Simulation summary

At the r²SCAN level, Cd2ZnSeTe2 in P3m1 (+1.5% biaxial strain in the (0001) plane) (remark: without LO-TO splitting) shows a top optical phonon of 187 cm⁻¹.

According to PET-OMat-S (machine-learned potential), Li₂Ni₃Ga in R3̄m (remark: without LO-TO splitting) has a top optical phonon of 357 cm⁻¹.

According to PBE, ordered CdTe₀.₅Se₀.₅ in P4̄m2 (remark: without LO-TO splitting) has a top optical phonon of 155 cm⁻¹.

At the GFN1-xTB (tight binding) level, ZrGeSi₄N₈ in Pm (remark: without LO-TO splitting) shows a top optical phonon of 996 cm⁻¹.

At the Stillinger-Weber (force field) level, a two-dimensional crystal of ordered W₀.₅Mo₀.₅Se₂ (uniaxially strained by +2.4% along a shortest lattice vector) (remark: without LO-TO splitting) shows a top optical phonon of 392 cm⁻¹.

According to r²SCAN+D3(BJ), Al4TeSeS2 in P3m1 (remark: without LO-TO splitting) has a top optical phonon of 471 cm⁻¹.

According to MACE-MPA-0+D3(BJ) (machine-learned potential), CaSO₄ in F4̄3m (+1% strain along the [001] axis, no transverse cell relaxation) (remark: without LO-TO splitting) has a top optical phonon of 1059 cm⁻¹. Experimentally, unstrained CaSO4 (Cmcm) has a highest zone-centre phonon of 1160 cm⁻¹ (Raman).

According to PBE, TaMo₂ in I4/mmm (remark: without LO-TO splitting) has a top optical phonon of 271 cm⁻¹.

According to SevenNet-0 (machine-learned potential), Zr₃CrN₄ in Pm3̄m (remark: without LO-TO splitting) has a top optical phonon of 410 cm⁻¹.

At the PET-OMat-S (machine-learned potential) level, a two-dimensional crystal of CdF₂ (remark: without LO-TO splitting) shows a top optical phonon of 294 cm⁻¹.

At the LDA level, ordered Cd₀.₅Zn₀.₅O in P3m1 (biaxially strained by +2.25% in the (0001) plane) (remark: without LO-TO splitting) shows a top optical phonon of 556 cm⁻¹.

At the PET-MAD-S 1.6 (machine-learned potential) level, ordered In₀.₅Ga₀.₅Sb in P3m1 (remark: without LO-TO splitting) shows a top optical phonon of 205 cm⁻¹.

At the MACE-MPA-0 (machine-learned potential) level, BaCd₃S₄ in Pm3̄m (remark: without LO-TO splitting) shows a top optical phonon of 307 cm⁻¹.

At the PBE level, zinc-blende FeN in F-43m (-2.4% biaxial strain in the (001) plane) (remark: without LO-TO splitting) shows a top optical phonon of 638 cm⁻¹.

At the PBE level, VWCN in Pmm2 (remark: without LO-TO splitting) shows a top optical phonon of 668 cm⁻¹.

According to r²SCAN, AlSb in Pmmn (+0.8% biaxial strain in the (100) plane) (remark: doubtful; without LO-TO splitting) has a top optical phonon of 192 cm⁻¹. Measurements on unstrained AlSb (F-43m) find a highest zone-centre phonon of 319 cm⁻¹ (infrared reststrahlen reflectivity).

According to GFN1-xTB (tight binding), open-framework Si (Si24) (remark: without LO-TO splitting) has a top optical phonon of 478 cm⁻¹. In experiments on Si (Fd-3m), the highest zone-centre phonon is 520 cm⁻¹ (Raman scattering).

According to PET-OMAD-S (machine-learned potential), chalcopyrite CuGaTe2 in I-42d (-1.6% biaxial strain in the (001) plane) (remark: without LO-TO splitting) has a top optical phonon of 208 cm⁻¹.

According to PET-MAD-S 1.6+D3(BJ) (machine-learned potential), NbP in I4₁md (biaxially strained by -3% in the (100) plane) (remark: without LO-TO splitting) has a top optical phonon of 398 cm⁻¹. As measured, unstrained NbP (I41md) has a highest zone-centre phonon of 391 cm⁻¹ (single crystal, Raman at room temperature).

According to PBE, WTaSi₂ in P6̄m2 (remark: without LO-TO splitting) has a top optical phonon of 417 cm⁻¹.

According to r²SCAN, Rb₂CaH₄ in I4/mmm (remark: without LO-TO splitting) has a top optical phonon of 1172 cm⁻¹.

At the PBE level, Sn3STe2 in P-3m1 (-1% uniaxial strain along [0001]) (remark: without LO-TO splitting) shows a top optical phonon of 173 cm⁻¹.

According to PBE, a sheet of WS2 (+3% biaxial strain in its plane) (remark: without LO-TO splitting) has a top optical phonon of 410 cm⁻¹.

At the MEAM (force field) level, MnFe₂Co₃ in Pmmm (remark: without LO-TO splitting) shows a top optical phonon of 282 cm⁻¹.

At the PBE+D3(BJ) level, ordered W₀.₅Mo₀.₅S₂ in P6̄m2 (biaxially strained by +2.4% in the (0001) plane) (remark: without LO-TO splitting) shows a top optical phonon of 456 cm⁻¹.

According to PBEsol, CuPt-ordered In2PAs in R3m (-1% biaxial strain in the (0001) plane) (remark: without LO-TO splitting) has a top optical phonon of 307 cm⁻¹.

According to PET-OMat-S (machine-learned potential), ordered Ga₀.₂Al₀.₈As in R3m (remark: without LO-TO splitting) has a top optical phonon of 375 cm⁻¹.

At the LDA level, CaPbSe₂ in R3̄m (remark: without LO-TO splitting) shows a top optical phonon of 207 cm⁻¹.

According to Stillinger-Weber (force field), ordered Cd₀.₇₅Zn₀.₂₅Se₀.₅Te₀.₅ in P3m1 (-1.5% [0001] uniaxial strain) (remark: without LO-TO splitting) has a top optical phonon of 298 cm⁻¹.

According to PET-MAD-S 1.6+D3(BJ) (machine-learned potential), ordered Ga₀.₅Al₀.₅As₀.₅Sb₀.₅ in R3m (biaxially strained by +2% in the (0001) plane) (remark: without LO-TO splitting) has a top optical phonon of 333 cm⁻¹.

According to PET-OMat-S (machine-learned potential), Fe7Sn4 in P-6m2 (remark: without LO-TO splitting) has a top optical phonon of 257 cm⁻¹.

At the GFN1-xTB (tight binding) level, IrNi₃Si₄ in Pm (remark: doubtful: it relaxed to a cell whose proportions differ from the given one's by over 8%; without LO-TO splitting) shows a top optical phonon of 341 cm⁻¹.